Task: estimate the r2SCAN+rVV10 result for BaMgSnBi (P4/nmm).
Answer: magnetic moment 0.00 μB per atom

Q: What does HSE06 with spin-orbit coupling where it matters give for LiCdInP₂ (P4̄m2)?
A: The electron effective mass is 0.10 electron masses.

Q: What does vdW-DF-cx give for La₄Te₃I₂ (P3̄m1)?
A: The density is 6.18 g/cm³, the energy above competing phases is 10 meV/atom and the states at Fermi level is 0.55 per eV per atom.

Task: estimate the r2SCAN+rVV10 result for Pb₃Bi₂Te₆(010) (Fddd).
Answer: surface energy 0.33 J/m²

Q: What does DFT (r2SCAN) give for ordered Hf₀.₅Zr₀.₅O (P321)?
A: The bulk modulus is 218 GPa.

Q: What does DFT (r2SCAN) give for Fe3Pt7 (C2/m)?
A: The formation energy is -0.27 eV per atom.

Task: estimate the DFT (r2SCAN) result for TaVRe₂(111) (Fm3̄m).
Answer: surface energy 3.71 J/m²

Task: estimate the OFR2 result for Ni₃Pt (P6₃/mmc).
Answer: density 13.17 g/cm³ and states at Fermi level 1.69 per eV per atom

Q: What does hybrid DFT (HSE06) give for strontium tellurite (Pbcn)?
A: The volume is 19.6 Å³ per atom.
As measured, SrTeO3 (C2) has a volume of 17.89 Å³/atom (295 K, diffraction).

Task: estimate the r2SCAN+U result for Ta2V4O9 (P321).
Answer: lowest optical vibration at Γ 72 cm⁻¹

Q: What does DFT (r2SCAN) give for SrAg2Sn2 (I4/mmm)?
A: The density is 6.98 g/cm³, the energy above competing phases is -11 meV/atom, the cohesive energy is 3.17 eV/atom and the states at Fermi level is 0.31 per eV per atom.

Task: estimate the DFT (r2SCAN) result for FeNi₂Pt(010) (Cmcm).
Answer: surface energy 2.21 J/m²

Task: estimate the DFT (PBEsol) result for Tc₅Si₃(211) (I4/mcm).
Answer: surface energy 2.49 J/m²

Q: What does DFT (r2SCAN) give for orpiment (diarsenic trisulfide) (P2₁/c)?
A: The electronic permittivity by r2SCAN is 6.88.
Experimentally, it has an electronic permittivity of 7.5.

Task: estimate the DFT (r2SCAN) result for ErCoSi (Pnma) (remark: 4f moments left out).
Answer: largest atomic moment 0.96 μB, magnetisation 0.00 T, size of the spin polarisation at Fermi level 0.00 % and lead of parallel spins over the best other order -27 meV per magnetic atom

Task: estimate the Boltzmann equation in r2SCAN+U result for Fe₃Ge₂O₈ (Pnnm) (temperature: 300) (remark: without scattering by spins).
Answer: mean lattice thermal conductivity at 300 K by the Boltzmann equation in r2SCAN+U 8.05 W/(m K), lattice thermal conductivity in r2SCAN+U at 300 K in the worst direction 3.51 W/(m K) and ratio of the lattice thermal conductivity in r2SCAN+U at 300 K in the best direction to that in the worst 4.8

Task: estimate the DFT (r2SCAN) result for Co7ZnB4 (Cmmm).
Answer: magnetic moment 0.00 μB per atom

Q: What does r2SCAN, at 300 K with vibrations give for SrGaO₃ (Pm3̄m)?
A: The volume at 300 K with vibrations by r2SCAN is 12.09 Å³ per atom.

Q: What does DFT (r2SCAN) give for LiLuAl₄C₄ (P3̄m1)?
A: The density is 4.73 g/cm³, the energy above competing phases is 51 meV/atom and the cohesive energy is 5.42 eV/atom.

Q: What does hybrid DFT (HSE06) give for NaSbTe₂ (R3̄m)?
A: The calculated band gap is 1.17 eV.
When NaSbTe2 (alloy, Fm-3m) is measured, the band gap is 0.47 eV.

Task: estimate the DFT (r2SCAN) result for DyAlB₄(221) (Cmmm).
Answer: surface energy 2.00 J/m²

Q: What does r2SCAN+U give for Nb₆V₃O₁₁ (R3̄m)?
A: The formation energy is -2.34 eV per atom.

Task: estimate the r2SCAN's bands fitted to HSE06's (with spin-orbit coupling) result for In4Ga3N7 (P31) (temperature: 600, bands: hse06, carriers: holes, doping: 19).
Answer: band gap of the bands used, in HSE06 with spin-orbit coupling 1.32 eV

Q: What does DFT (r2SCAN) give for vanadium oxyphosphate (C2)?
A: The bulk modulus is 46 GPa.

Q: What does r2SCAN-L give for Mg₄RhZn (I422)?
A: The volume is 18.4 Å³ per atom.

Q: What does hybrid DFT (HSE06) give for Na2MgNb4O8 (R-3m)?
A: The magnetic moment is 0.00 μB per atom.

Task: estimate the r2SCAN+rVV10 result for ScMgAl₂ (P4₂/mmc).
Answer: magnetic moment 0.00 μB per atom

Task: estimate the r2SCAN+rVV10 result for Sb3AsS6 (Pmc21).
Answer: magnetic moment 0.00 μB per atom

Task: estimate the r2SCAN+U result for CoAuO₂ (Pna2₁).
Answer: magnetic moment 0.00 μB per atom

Q: What does DFT (r2SCAN) give for the (331) surface of BaSbO3 (Fm-3m)?
A: The surface energy is 0.48 J/m².

Q: What does DFT (r2SCAN) give for lanthanum metaborate(011̄2) (R3)?
A: The surface energy is 1.14 J/m².

Q: What does hybrid DFT (HSE06) give for KSr₂BiTi₄O₁₂ (Pmm2)?
A: The calculated band gap is 3.72 eV.